Relaxed structures from a DFT study of Ni on Y's site in YOF (R-3m)

They can include metastable forms and reference structures, such as a clean host or a free molecule. Learned potentials proposed many of the starting structures, and made any amorphous part.

A periodic cell (F44NiO44Y43, charge -1, atomic moments summing to 1.9 μB), relaxed in r2SCAN:
132
Lattice="-1.8981 -1.0959 12.5995 -11.3886 2.1917 -6.2998 3.7962 -10.9587 -6.2998" pbc="T T T"
O -7.59 -8.788 -10.462
O -5.825 -7.731 -8.585
O -7.585 -4.378 -8.611
Ni -7.592 -8.778 -8.476
Y -3.867 -8.784 -8.014
Y -5.741 -5.536 -8.013
F -1.913 -9.873 -6.974
F -3.834 -6.599 -6.998
F -9.465 -3.303 -6.969
F -7.587 -6.385 -6.877
F -0.002 -8.773 -5.605
F -3.759 -8.735 -5.573
F -9.54 -5.47 -5.566
F -5.638 -5.47 -5.568
F -1.908 -5.489 -5.607
F -7.585 -2.192 -5.598
F -9.451 1.073 -5.627
F -7.589 -8.766 -5.532
Y 1.91 -9.871 -4.569
Y -5.711 -9.848 -4.585
Y -7.588 -6.604 -4.58
Y -5.686 -3.299 -4.555
Y -7.586 -0.006 -4.562
Y -1.892 -9.866 -4.544
Y -3.783 -6.577 -4.544
Y 0.011 -6.587 -4.539
Y -9.485 -3.293 -4.545
O -5.673 -7.664 -3.985
O -1.877 -7.673 -3.979
O 1.902 -7.688 -3.997
O -7.589 -4.388 -4.001
O -3.777 -4.38 -3.98
O -9.489 -1.097 -3.999
O -5.681 -1.103 -4.003
O -5.684 -9.865 -2.28
O -1.872 -9.875 -2.275
O 2.031 -9.916 -2.286
O -7.588 -6.579 -2.277
O -3.778 -6.579 -2.271
O 0.026 -6.596 -2.265
O -9.49 -3.275 -2.277
O -5.691 -3.294 -2.283
O -1.881 -3.293 -2.275
O -7.576 -0.008 -2.31
O -3.792 -0.003 -2.281
O -11.38 0.076 -2.296
Y -9.488 -7.671 -1.729
Y -5.688 -7.675 -1.726
Y -1.875 -7.685 -1.713
Y 1.956 -7.726 -1.711
Y -7.594 -4.382 -1.732
Y -3.786 -4.385 -1.718
Y 0.016 -4.405 -1.716
Y -5.692 -1.099 -1.729
Y -1.885 -1.097 -1.732
Y -9.505 -1.043 -1.72
F -7.587 -8.771 -0.678
F -3.784 -8.773 -0.671
F 0.043 -8.796 -0.696
F -9.492 -5.467 -0.686
F -5.687 -5.48 -0.674
F -1.887 -5.486 -0.667
F -7.585 -2.182 -0.675
F -3.801 -2.204 -0.688
F 0.012 -2.2 -0.682
F -9.343 1.009 -0.6
F -0.026 -10.928 0.726
F -5.687 -7.674 0.695
F -1.884 -7.681 0.698
F -9.487 -7.645 0.675
F -7.591 -4.392 0.693
F -3.789 -4.389 0.703
F 0.009 -4.398 0.695
F -9.496 -1.138 0.721
F -5.678 -1.097 0.703
F -1.924 -1.12 0.669
Y -7.598 -8.776 1.732
Y -9.485 -5.486 1.739
Y -7.59 -2.191 1.741
Y -3.793 -2.196 1.741
Y 0.007 -2.206 1.73
Y -3.804 -8.772 1.759
Y -0.006 -8.765 1.758
Y -5.697 -5.489 1.753
Y -1.899 -5.479 1.76
Y -11.383 -2.201 1.751
O -5.71 -9.856 2.312
O -1.914 -9.86 2.318
O 1.884 -9.855 2.313
O -7.588 -6.594 2.305
O -3.793 -6.58 2.306
O -0.01 -6.566 2.32
O -9.481 -3.296 2.304
O -5.696 -3.301 2.295
O -1.888 -3.289 2.302
O -11.38 -0.02 2.309
O -7.586 0 2.298
O -3.773 0.006 2.313
O -3.819 -8.77 4.031
O -0.011 -8.762 4.028
O -5.705 -5.494 4.024
O -1.904 -5.466 4.03
O -11.378 -2.206 4.023
O -7.581 -2.198 4.015
O -3.804 -2.204 3.992
Y -1.917 -9.863 4.582
Y -3.803 -6.574 4.582
Y -0.004 -6.561 4.581
Y -9.479 -3.3 4.576
Y -5.691 -3.301 4.574
Y -1.873 -3.234 4.582
Y -11.377 -0.002 4.571
Y -7.575 -0.001 4.569
Y -3.719 -0.019 4.585
F 0.001 -10.961 5.617
F -1.904 -7.67 5.632
F -7.599 -4.398 5.626
F -3.795 -4.377 5.629
F 0.003 -4.359 5.612
F -9.466 -1.108 5.611
F -5.675 -1.106 5.627
F -2.033 -1.184 5.697
F 0.002 -6.574 6.997
F -5.691 -3.298 6.996
F -1.88 -3.335 7.024
F -7.591 0 7
Y -3.783 -4.385 8.049
Y -5.684 -1.097 8.043
Y -1.866 -1.083 8.015
O -1.894 -5.503 8.616
O -3.787 -2.194 8.595
O -1.887 -1.097 10.317

A periodic cell (F22NiO22Y21, atomic moments summing to 2.8 μB), relaxed in r2SCAN:
66
Lattice="7.5924 -6.5752 0 -7.5924 -2.1917 6.2998 -1.8981 -7.6711 -6.2998" pbc="T T T"
F 0.059 -8.817 -5.677
Y 3.804 -13.15 -4.664
Y -1.873 -9.877 -4.656
Y 1.923 -9.856 -4.586
O -1.879 -7.651 -4.289
O 1.974 -14.19 -3.984
O 3.803 -11.04 -4.009
O -0.007 -10.926 -3.973
O 1.89 -7.635 -4.021
O 1.961 -9.868 -2.357
O 5.703 -9.847 -2.357
O 0.053 -13.139 -2.279
O -1.869 -9.551 -2.336
Ni -1.872 -7.671 -2.333
O -3.51 -6.731 -2.314
O -0.228 -6.744 -2.324
Y -3.795 -10.912 -1.762
Y 1.893 -7.705 -1.753
Y 5.7 -7.66 -1.778
Y 3.872 -10.988 -1.749
Y 0.055 -10.9 -1.737
Y -5.613 -7.694 -1.74
Y -0.037 -4.421 -1.735
F 2.024 -12.066 -0.802
F -1.892 -11.896 -0.839
F 1.819 -5.535 -0.829
F -5.645 -12.019 -0.741
F -7.542 -8.779 -0.713
F 3.784 -8.815 -0.737
F -0.018 -2.203 -0.72
F -3.986 -8.913 -0.593
F 0.254 -8.897 -0.579
F -1.877 -5.239 -0.594
F -1.852 -14.127 0.577
F 5.645 -7.699 0.618
F 3.734 -4.369 0.63
F 0.025 -11.111 0.66
F -3.766 -11.048 0.736
F -5.719 -7.594 0.667
F 2.011 -7.584 0.704
F -3.822 -4.36 0.733
F 0.109 -4.365 0.685
F -1.885 -7.649 0.762
Y -7.548 -8.757 1.64
Y -1.877 -12.063 1.714
Y 3.804 -8.764 1.701
Y -3.744 -8.748 1.695
Y -0.011 -8.724 1.691
Y -5.692 -5.474 1.745
Y -1.885 -5.501 1.704
Y 1.929 -5.461 1.765
O -1.861 -9.874 2.251
O 1.872 -9.844 2.255
O -7.578 -6.642 2.337
O -3.805 -6.569 2.285
O 0.046 -6.545 2.277
O -1.831 -3.268 2.289
O -3.804 -2.19 3.93
O -3.777 -8.777 3.994
O -0.002 -8.735 4.002
O -5.706 -5.465 4
O -1.891 -5.474 3.989
Y -3.797 -6.565 4.527
Y 0.02 -6.537 4.526
Y -5.698 -3.278 4.519
F -1.896 -7.647 5.609

A periodic cell (F44NiO44Y43, atomic moments summing to 2.8 μB), relaxed in r2SCAN:
132
Lattice="-1.8981 -1.0959 12.5995 -11.3886 2.1917 -6.2998 3.7962 -10.9587 -6.2998" pbc="T T T"
O -7.583 -8.774 -10.545
Ni -7.584 -8.775 -8.594
O -5.942 -7.831 -8.612
O -7.582 -4.389 -8.64
Y -3.833 -8.812 -8.02
Y -5.743 -5.518 -8.019
F -3.889 -6.638 -7.086
F -1.921 -9.889 -7.004
F -9.446 -3.319 -6.995
F -7.583 -6.372 -6.891
F -1.935 -5.51 -5.655
F -9.433 1.062 -5.656
F -0.003 -8.788 -5.645
F -3.729 -8.719 -5.59
F -9.551 -5.469 -5.588
F -5.616 -5.472 -5.591
F -7.603 -2.175 -5.601
F -7.584 -8.771 -5.542
Y -1.889 -9.872 -4.558
Y 1.899 -9.869 -4.649
Y -5.71 -9.846 -4.603
Y -7.582 -6.61 -4.599
Y -3.778 -6.581 -4.557
Y 0.014 -6.596 -4.561
Y -9.48 -3.294 -4.556
Y -5.681 -3.305 -4.571
Y -7.582 -0.01 -4.581
O -5.666 -7.666 -4.008
O -1.86 -7.678 -3.996
O 1.901 -7.724 -4.002
O -7.588 -4.394 -4.024
O -3.771 -4.381 -3.996
O -9.526 -1.081 -3.985
O -5.675 -1.106 -4.025
O 2.164 -10.017 -2.315
O -5.679 -9.863 -2.297
O -1.872 -9.89 -2.29
O -7.577 -6.584 -2.291
O -3.765 -6.586 -2.297
O 0.044 -6.601 -2.28
O -9.469 -3.266 -2.286
O -5.686 -3.301 -2.305
O -1.873 -3.293 -2.298
O -7.564 -0.019 -2.342
O -3.781 -0.004 -2.303
O -11.375 0.292 -2.308
Y -9.482 -7.668 -1.763
Y -5.671 -7.674 -1.753
Y -7.583 -4.389 -1.752
Y -5.674 -1.11 -1.755
Y -1.88 -1.102 -1.772
Y -1.862 -7.691 -1.738
Y 1.968 -7.707 -1.721
Y -3.777 -4.39 -1.741
Y 0.016 -4.416 -1.748
Y -9.469 -1.043 -1.72
F 0.105 -8.833 -0.782
F -7.585 -8.779 -0.699
F -3.771 -8.774 -0.687
F -9.49 -5.465 -0.715
F -5.667 -5.478 -0.685
F -1.883 -5.491 -0.688
F -7.562 -2.174 -0.693
F -3.801 -2.214 -0.714
F 0.017 -2.194 -0.701
F -9.283 0.98 -0.591
F -9.477 -7.631 0.64
F -1.932 -1.129 0.638
F -0.037 -10.909 0.706
F -5.684 -7.678 0.664
F -1.845 -7.694 0.663
F -7.59 -4.416 0.682
F -3.76 -4.376 0.703
F 0.019 -4.395 0.66
F -9.5 -1.18 0.693
F -5.648 -1.095 0.7
Y -7.573 -8.771 1.654
Y -3.796 -8.777 1.738
Y 0.004 -8.767 1.74
Y -9.475 -5.493 1.717
Y -5.688 -5.493 1.736
Y -1.886 -5.479 1.744
Y -11.378 -2.206 1.733
Y -7.588 -2.196 1.723
Y -3.787 -2.198 1.719
Y 0.015 -2.21 1.654
O -1.914 -9.861 2.294
O 1.893 -9.857 2.288
O -5.721 -9.84 2.313
O -7.574 -6.634 2.314
O -3.783 -6.589 2.278
O -0.003 -6.556 2.306
O -9.475 -3.311 2.289
O -5.69 -3.309 2.269
O -1.838 -3.276 2.316
O -11.371 -0.025 2.283
O -7.588 -0.002 2.27
O -3.743 0.021 2.315
O -3.811 -8.78 4.014
O -0.006 -8.761 4
O -5.706 -5.496 4.011
O -1.914 -5.467 4.014
O -11.384 -2.213 3.995
O -7.575 -2.201 3.994
O -3.81 -2.21 3.959
Y -9.478 -3.298 4.55
Y -11.368 -0.009 4.535
Y -7.58 -0.005 4.546
Y -1.91 -9.863 4.551
Y -3.8 -6.584 4.557
Y 0.003 -6.558 4.556
Y -5.697 -3.307 4.551
Y -1.903 -3.238 4.578
Y -3.74 -0.047 4.578
F 0.003 -4.285 5.508
F 0.014 -10.965 5.594
F -1.891 -7.671 5.613
F -7.62 -4.412 5.599
F -3.782 -4.364 5.602
F -9.463 -1.118 5.583
F -5.664 -1.111 5.606
F -2.079 -1.215 5.702
F 0.017 -6.558 6.966
F -1.864 -3.362 7.008
F -5.7 -3.31 6.965
F -7.605 -0.002 6.985
Y -3.782 -4.389 8.024
Y -5.681 -1.099 8.019
Y -1.858 -1.085 7.994
O -1.902 -5.523 8.584
O -3.786 -2.198 8.561
O -1.88 -1.101 10.294

A periodic cell (F22NiO22Y21, charge +2, atomic moments summing to 0.9 μB), relaxed in r2SCAN with forces of up to 0.16 eV/Å left:
66
Lattice="7.5924 -6.5752 0 -7.5924 -2.1917 6.2998 -1.8981 -7.6711 -6.2998" pbc="T T T"
F -0.04 -8.785 -5.596
Y 3.685 -13.117 -4.699
Y -1.902 -9.921 -4.658
Y 1.885 -9.853 -4.532
O -1.914 -7.584 -4.15
O 1.877 -7.635 -3.987
O 1.949 -14.188 -3.934
O 3.778 -11.084 -3.935
O -0.066 -10.914 -3.873
Ni -1.899 -7.59 -2.384
O 1.989 -9.868 -2.314
O 5.693 -9.82 -2.329
O -1.876 -9.323 -2.347
O -0.287 -6.903 -2.334
O -3.488 -6.842 -2.321
O 0.034 -13.173 -2.225
Y 5.692 -7.635 -1.768
Y -3.923 -10.982 -1.682
Y 0.151 -10.973 -1.651
Y 3.883 -10.919 -1.682
Y -5.681 -7.751 -1.695
Y 1.938 -7.737 -1.695
Y -0.043 -4.331 -1.673
F -1.911 -11.763 -0.929
F 1.726 -5.572 -0.89
F 2.081 -12.108 -0.841
F -5.723 -12.014 -0.667
F -7.558 -8.795 -0.678
F 3.806 -8.802 -0.678
F -0.043 -2.198 -0.689
F -4.028 -8.96 -0.565
F -1.872 -5.28 -0.611
F 0.267 -8.959 -0.536
F -1.875 -14.132 0.592
F 0.024 -11.244 0.674
F 5.695 -7.666 0.685
F -5.736 -7.58 0.679
F 2.006 -7.559 0.728
F 3.659 -4.376 0.667
F 0.103 -4.349 0.708
F -3.788 -11.117 0.781
F -1.906 -7.643 0.769
F -3.812 -4.359 0.762
Y -7.488 -8.736 1.612
Y -3.738 -8.759 1.712
Y 3.784 -8.764 1.738
Y -0.03 -8.705 1.709
Y -1.922 -5.514 1.735
Y -1.891 -12.075 1.757
Y -5.697 -5.478 1.793
Y 1.886 -5.468 1.827
O -1.86 -9.884 2.257
O 1.846 -9.844 2.263
O -3.83 -6.585 2.315
O 0.006 -6.529 2.308
O -7.59 -6.707 2.424
O -1.817 -3.26 2.371
O -3.787 -8.793 4.018
O -0.028 -8.712 4.031
O -1.959 -5.49 4.035
O -5.733 -5.444 4.03
O -3.86 -2.213 3.954
Y -3.851 -6.589 4.547
Y -0.028 -6.527 4.549
Y -5.746 -3.269 4.53
F -1.944 -7.642 5.636

A periodic cell (F22NiO22Y21, charge +3, net moment 4 μB), relaxed in HSE06 with forces of up to 0.20 eV/Å left:
66
Lattice="7.5924 -6.5752 0 -7.5924 -2.1917 6.2998 -1.8981 -7.6711 -6.2998" pbc="T T T"
F -0.246 -8.652 -5.364
Y 3.561 -13.017 -4.841
Y -1.906 -9.975 -4.576
Y 1.865 -9.82 -4.512
O -0.017 -10.984 -3.958
O 1.892 -7.605 -4.012
O 1.963 -14.153 -3.889
O 3.742 -11.05 -3.918
O -2.254 -7.429 -3.804
O -2.77 -7.159 -2.633
O 5.701 -9.77 -2.355
O -0.062 -13.201 -2.256
O 1.919 -9.802 -2.276
O -1.714 -9.624 -2.233
O -0.135 -6.859 -2.226
Y 5.709 -7.623 -1.799
Y 0.081 -11.009 -1.725
Y -3.881 -10.936 -1.678
Y 3.85 -10.754 -1.679
Y -5.85 -7.807 -1.663
Y 1.967 -7.653 -1.723
Y -0.073 -4.373 -1.694
Ni -1.357 -7.998 -1.457
F 2.288 -12.268 -1.106
F -1.948 -11.96 -0.759
F 1.78 -5.519 -0.777
F -3.991 -8.798 -0.675
F 3.854 -8.71 -0.665
F -1.984 -5.286 -0.689
F -0.001 -2.236 -0.662
F -5.811 -11.944 -0.595
F -7.594 -8.825 -0.631
F 0.183 -8.898 -0.529
F -1.849 -7.681 0.385
F 0.122 -11.234 0.592
F 3.658 -4.357 0.61
F -1.94 -14.278 0.678
F -5.813 -7.574 0.697
F 5.792 -7.576 0.726
F -0.004 -4.366 0.74
F -3.882 -4.306 0.732
F -3.811 -11.031 0.759
F 1.989 -7.595 0.767
Y -1.891 -12.066 1.726
Y -3.777 -8.772 1.685
Y -7.521 -8.712 1.724
Y -1.944 -5.436 1.728
Y 0.025 -8.733 1.778
Y 3.786 -8.746 1.78
Y -5.703 -5.477 1.798
Y 1.847 -5.491 1.791
O -1.851 -9.835 2.204
O -3.782 -6.593 2.23
O 1.852 -9.855 2.31
O -0.083 -6.56 2.286
O -7.631 -6.655 2.406
O -1.871 -3.239 2.365
O -3.778 -8.759 3.961
O -0.02 -8.72 4.037
O -5.731 -5.483 3.993
O -1.997 -5.427 4.016
O -3.871 -2.236 3.979
Y -3.86 -6.568 4.486
Y -0.089 -6.522 4.541
Y -5.757 -3.309 4.55
F -1.985 -7.617 5.556

A periodic cell (F22NiO22Y21, charge +2, net moment 1 μB), relaxed in HSE06 with forces of up to 0.33 eV/Å left:
66
Lattice="7.5924 -6.5752 0 -7.5924 -2.1917 6.2998 -1.8981 -7.6711 -6.2998" pbc="T T T"
F -0.092 -8.738 -5.506
Y 3.677 -13.091 -4.761
Y -1.927 -9.938 -4.601
Y 1.866 -9.829 -4.518
O -1.985 -7.616 -4.162
O -0.028 -10.979 -3.971
O 1.888 -7.602 -4.005
O 1.977 -14.17 -3.871
O 3.749 -11.071 -3.883
O -2.583 -7.293 -2.884
O 1.874 -9.792 -2.257
O 5.692 -9.78 -2.32
O -1.805 -9.685 -2.27
O -0.127 -6.735 -2.254
O -0.042 -13.171 -2.241
Ni -1.362 -7.991 -1.762
Y 5.695 -7.621 -1.773
Y 0.037 -10.993 -1.74
Y -3.85 -10.917 -1.696
Y 3.837 -10.752 -1.658
Y 1.947 -7.623 -1.741
Y -0.098 -4.399 -1.688
Y -5.842 -7.814 -1.65
F 2.314 -12.286 -1.131
F -1.932 -11.939 -0.741
F -3.977 -8.776 -0.657
F 3.79 -8.714 -0.697
F 1.82 -5.505 -0.732
F -2.027 -5.319 -0.674
F -0.043 -2.194 -0.657
F -5.755 -12.013 -0.633
F -7.621 -8.803 -0.644
F -0.049 -8.747 -0.649
F 0.142 -11.111 0.574
F -1.933 -14.175 0.655
F 5.643 -7.651 0.678
F -5.806 -7.553 0.694
F 1.938 -7.632 0.736
F -0.013 -4.38 0.712
F 3.731 -4.38 0.673
F -3.915 -4.303 0.735
F -3.822 -11.028 0.767
F -1.912 -7.625 0.765
Y -1.912 -12.062 1.749
Y -7.546 -8.711 1.716
Y -3.754 -8.727 1.697
Y -1.946 -5.486 1.728
Y 3.77 -8.759 1.787
Y -0.025 -8.703 1.774
Y -5.728 -5.456 1.829
Y 1.881 -5.484 1.787
O -1.863 -9.872 2.248
O 1.829 -9.84 2.337
O -3.843 -6.548 2.303
O -0.02 -6.529 2.319
O -1.885 -3.253 2.345
O -7.633 -6.619 2.382
O -3.781 -8.738 3.979
O -0.041 -8.712 4.031
O -5.761 -5.478 4.037
O -1.96 -5.437 4.02
O -3.872 -2.243 4.002
Y -3.846 -6.539 4.54
Y -0.072 -6.517 4.557
Y -5.767 -3.308 4.576
F -1.949 -7.628 5.61

A periodic cell (F22NiO22Y21, charge +1, net moment 4 μB), relaxed in HSE06 with forces of up to 0.23 eV/Å left:
66
Lattice="7.5924 -6.5752 0 -7.5924 -2.1917 6.2998 -1.8981 -7.6711 -6.2998" pbc="T T T"
F -0.005 -8.806 -5.598
Y 3.762 -13.142 -4.795
Y -1.894 -9.88 -4.611
Y 1.891 -9.86 -4.532
O -1.974 -7.614 -4.172
O 1.872 -7.635 -3.997
O 2.053 -14.138 -3.865
O 3.786 -11.15 -3.896
O -0.018 -10.939 -3.932
O 1.947 -9.85 -2.33
O 5.682 -9.818 -2.336
O -1.824 -9.566 -2.297
O -0.213 -6.792 -2.279
O 0.012 -13.159 -2.246
Ni -1.791 -7.737 -2.235
O -3.353 -6.848 -2.015
Y 5.69 -7.65 -1.788
Y -3.846 -10.939 -1.728
Y 0.045 -10.909 -1.705
Y 3.846 -10.879 -1.677
Y -5.742 -7.753 -1.66
Y 1.888 -7.69 -1.732
Y -0.058 -4.403 -1.697
F 2.081 -12.121 -0.862
F -1.932 -11.892 -0.852
F 1.789 -5.53 -0.836
F -5.695 -12.019 -0.701
F -7.586 -8.798 -0.67
F 3.762 -8.79 -0.71
F -0.042 -2.196 -0.693
F -4.043 -8.954 -0.551
F -1.904 -5.207 -0.566
F 0.275 -8.905 -0.522
F -1.902 -14.126 0.587
F 5.618 -7.686 0.625
F 3.708 -4.388 0.64
F 0.018 -11.201 0.653
F -5.778 -7.586 0.701
F 0.101 -4.349 0.725
F -3.789 -11.129 0.805
F -1.913 -7.639 0.768
F 2.055 -7.534 0.777
F -3.859 -4.335 0.77
Y -7.576 -8.768 1.698
Y -3.762 -8.757 1.725
Y -0.032 -8.705 1.726
Y -1.92 -5.494 1.731
Y -1.889 -12.083 1.762
Y 3.788 -8.759 1.759
Y -5.725 -5.472 1.788
Y 1.914 -5.455 1.82
O -1.867 -9.88 2.255
O 1.834 -9.84 2.283
O -3.841 -6.572 2.298
O 0.012 -6.526 2.3
O -1.847 -3.249 2.34
O -7.616 -6.671 2.398
O -3.792 -8.777 3.995
O -0.031 -8.718 4.017
O -5.742 -5.459 4.015
O -1.943 -5.47 3.997
O -3.861 -2.207 3.956
Y -3.848 -6.564 4.518
Y -0.026 -6.523 4.528
Y -5.748 -3.285 4.533
F -1.933 -7.637 5.577

A periodic cell (F22NiO22Y21, net moment 3 μB), relaxed in HSE06 with forces of up to 0.10 eV/Å left:
66
Lattice="7.5924 -6.5752 0 -7.5924 -2.1917 6.2998 -1.8981 -7.6711 -6.2998" pbc="T T T"
F 0.034 -8.821 -5.629
Y 3.78 -13.16 -4.617
Y -1.892 -9.89 -4.609
Y 1.903 -9.87 -4.531
O -1.9 -7.665 -4.235
O 3.785 -11.053 -3.96
O 1.869 -7.652 -3.969
O 1.956 -14.205 -3.936
O -0.025 -10.938 -3.928
O -5.722 -9.875 -2.326
O 1.942 -9.883 -2.311
O 5.683 -9.859 -2.315
O -1.886 -9.551 -2.305
Ni -1.892 -7.684 -2.301
O -3.517 -6.75 -2.283
O -0.263 -6.765 -2.293
O 0.03 -13.148 -2.243
Y 3.859 -11.004 -1.711
Y -3.813 -10.914 -1.725
Y 0.037 -10.908 -1.701
Y -5.632 -7.711 -1.705
Y 1.871 -7.724 -1.714
Y 5.681 -7.671 -1.745
Y -0.062 -4.435 -1.7
F 2.013 -12.089 -0.767
F -1.909 -11.906 -0.797
F 1.795 -5.553 -0.791
F -5.666 -12.04 -0.702
F -7.562 -8.788 -0.677
F 3.77 -8.822 -0.697
F -0.037 -2.218 -0.684
F -4.001 -8.919 -0.552
F -1.895 -5.256 -0.556
F 0.229 -8.908 -0.537
F -1.878 -14.145 0.627
F 0.009 -11.119 0.716
F 5.632 -7.706 0.668
F -5.736 -7.612 0.722
F 0.09 -4.377 0.737
F 3.712 -4.386 0.681
F -3.789 -11.063 0.787
F -1.902 -7.662 0.828
F 1.99 -7.601 0.758
F -3.842 -4.371 0.782
Y -7.567 -8.769 1.689
Y -3.766 -8.759 1.748
Y -0.028 -8.741 1.744
Y -1.896 -12.076 1.767
Y 3.786 -8.776 1.755
Y -5.711 -5.488 1.796
Y -1.904 -5.511 1.754
Y 1.912 -5.474 1.817
O -1.883 -9.888 2.303
O 1.858 -9.86 2.309
O -3.822 -6.58 2.336
O 0.026 -6.557 2.327
O -1.849 -3.278 2.337
O -7.598 -6.657 2.381
O -3.799 -8.788 4.03
O -0.021 -8.748 4.039
O -5.725 -5.482 4.038
O -1.907 -5.482 4.025
Y -3.814 -6.578 4.561
Y 0.002 -6.551 4.56
Y -5.719 -3.294 4.553
F -1.918 -7.66 5.645

A periodic cell (F22NiO22Y21, charge -1, net moment 2 μB), relaxed in HSE06 with forces of up to 0.12 eV/Å left:
66
Lattice="7.5924 -6.5752 0 -7.5924 -2.1917 6.2998 -1.8981 -7.6711 -6.2998" pbc="T T T"
F 0.036 -8.805 -5.635
Y 3.786 -13.159 -4.577
Y -1.891 -9.856 -4.574
Y 1.911 -9.861 -4.553
O -1.905 -7.646 -4.217
O 3.793 -11.009 -3.993
O -0.004 -10.94 -3.977
O 1.899 -7.662 -4.009
O 0.019 -13.133 -2.269
O -5.716 -9.869 -2.332
O 1.928 -9.876 -2.329
O 5.684 -9.862 -2.315
O -1.882 -9.697 -2.315
O -3.705 -6.65 -2.3
O -0.091 -6.688 -2.303
Ni -1.906 -7.653 -2.234
Y 3.83 -11.014 -1.733
Y -3.776 -10.888 -1.748
Y -0.006 -10.882 -1.734
Y -5.636 -7.678 -1.726
Y 1.854 -7.7 -1.738
Y 5.677 -7.679 -1.741
Y -0.05 -4.454 -1.717
F -1.905 -11.96 -0.764
F -5.672 -12.04 -0.705
F 1.944 -12.048 -0.713
F -7.576 -8.779 -0.686
F 3.772 -8.807 -0.696
F 1.853 -5.506 -0.733
F -0.029 -2.199 -0.687
F -3.982 -8.883 -0.576
F 0.21 -8.893 -0.554
F -1.9 -5.299 -0.589
F -1.879 -14.152 0.632
F -0.016 -11.069 0.724
F -3.774 -11.033 0.74
F 5.631 -7.693 0.663
F -5.737 -7.612 0.719
F 1.958 -7.612 0.735
F 0.061 -4.372 0.725
F 3.756 -4.381 0.678
F -1.903 -7.661 0.814
F -3.841 -4.374 0.756
Y -7.579 -8.774 1.727
Y -3.775 -8.754 1.73
Y 3.782 -8.769 1.742
Y -0.03 -8.742 1.729
Y -1.902 -5.495 1.735
Y -1.9 -12.068 1.759
Y -5.718 -5.479 1.775
Y 1.906 -5.467 1.785
O -1.895 -9.875 2.304
O 1.86 -9.855 2.301
O -3.818 -6.567 2.321
O 0.02 -6.558 2.315
O 3.815 -6.553 2.322
O -1.873 -3.274 2.304
O -7.603 -6.622 2.352
O -3.8 -8.769 4.017
O -0.02 -8.75 4.022
O -5.718 -5.479 4.025
O -1.897 -5.472 4.007
Y -3.803 -6.566 4.556
Y 0.007 -6.55 4.559
Y -5.711 -3.285 4.552
F -1.908 -7.655 5.628

A periodic cell (F22NiO22Y21, charge -2, net moment 1 μB), relaxed in HSE06:
66
Lattice="7.5924 -6.5752 0 -7.5924 -2.1917 6.2998 -1.8981 -7.6711 -6.2998" pbc="T T T"
F 0.046 -8.809 -5.642
Y -1.877 -9.865 -4.557
Y 1.927 -9.868 -4.555
Y 3.806 -13.163 -4.492
O -1.889 -7.674 -4.161
O 0.048 -10.978 -4.009
O 3.83 -10.943 -4.019
O 1.938 -7.678 -4.039
O 0.014 -13.154 -2.284
O -1.887 -9.951 -2.329
O 1.933 -9.868 -2.312
O 5.697 -9.841 -2.311
Ni -1.134 -8.113 -2.329
O -4.005 -6.465 -2.347
O 0.086 -6.544 -2.313
Y -3.778 -10.915 -1.751
Y 0.021 -10.943 -1.754
Y 1.898 -7.682 -1.765
Y 3.815 -11.003 -1.734
Y -5.655 -7.675 -1.734
Y 5.683 -7.666 -1.741
Y -0.041 -4.425 -1.722
F -5.675 -12.064 -0.701
F -1.886 -12.059 -0.705
F -7.597 -8.793 -0.686
F 3.794 -8.764 -0.688
F 1.925 -5.476 -0.675
F -0.015 -2.182 -0.686
F 1.85 -12.007 -0.621
F -3.977 -8.864 -0.61
F 0.08 -8.825 -0.623
F -1.901 -5.277 -0.594
F -1.879 -14.214 0.667
F -3.761 -11.004 0.691
F -0.041 -10.972 0.727
F 1.899 -7.664 0.689
F 5.665 -7.686 0.673
F -5.74 -7.623 0.716
F -3.855 -4.373 0.734
F 0.063 -4.373 0.718
F 3.819 -4.389 0.693
F -1.904 -7.649 0.871
Y -1.898 -12.052 1.745
Y -7.585 -8.779 1.747
Y 3.781 -8.782 1.732
Y -3.774 -8.741 1.701
Y -0.04 -8.741 1.724
Y -1.902 -5.493 1.718
Y -5.731 -5.475 1.763
Y 1.925 -5.486 1.756
O -1.911 -9.866 2.307
O 1.857 -9.859 2.3
O -7.613 -6.58 2.317
O 0.028 -6.553 2.311
O 3.781 -6.622 2.279
O -3.831 -6.55 2.314
O -1.902 -3.284 2.274
O -3.793 -8.756 4
O -0.015 -8.756 4.005
O -5.713 -5.475 4.027
O -1.894 -5.478 3.996
O -3.818 -2.222 3.97
Y -3.796 -6.568 4.557
Y 0.002 -6.559 4.561
Y -5.708 -3.286 4.551
F -1.896 -7.662 5.601
